Calculations on LiMgH₃ (R3c) (+2.25% shear strain between [11-20] and [1-100]) with r²SCAN+D3(BJ) yield a static permittivity of 9.7. Calculations on ZrTiN2 (R-3m) with DFT-PBEsol yield a volume of 10.6 Å³/atom. Calculations on B2 TiRu (Pm3̄m) with optB86b-vdW yield a volume of 14.3 Å³/atom. When it is measured, the volume is 14.47 Å³/atom (diffraction). Calculations on Au₂N₂C₂SO (Pm) with optPBE-vdW yield a mean electron mass of 0.83 m_e. Calculations on Hf2N2Se (Immm) with DFT-r2SCAN yield a hole mass (harmonic mean over directions) of 0.391 m_e and an energy relative to the P-3m1 structure of 15.68 meV/atom. Calculations on SnSi₉ (I4̄) with DFT-HSE06 yield a calculated smallest direct gap of 1.772 eV. With DFT-HSE06, we obtain for Zn₄SeS₂Te (I4̄) (remark: doubtful: it includes the strain energy of another functional's geometry) an energy of mixing from Zn4Se3Te and Zn4S3Te in the I-42m structure of -1.178 meV/atom. Calculations on CaZn₂In (Fm3̄m) with rSCAN yield an energy of formation of -0.24 eV/atom. Calculations on Ca₄SbCl₅ (Immm) with DFT-r2SCAN yield a density of 2.716 g/cm³, a mean distance to the nearest neighbour of 2.862 Å, a lattice constant a of 4.380 Å, a lattice constant b of 7.857 Å, a lattice constant c of 16.32 Å and a mean distance from the Ca site to its first shell of neighbours of 2.942 Å. Calculations on GaIn₄As₃Bi₂ (R3m) (on the lattice of GaIn4As3Sb2) with PET-MAD-S 1.6 (machine-learned potential) yield a lowest optical phonon at the zone centre (negative if imaginary) of 23.64 cm⁻¹. With r²SCAN+D4, we obtain for Zn2In3GaO8 (R-3m) a mean electron mass of 0.22 m_e. With HISS, we obtain for HgP₂ (C2/m) a volume of 22.3 Å³/atom.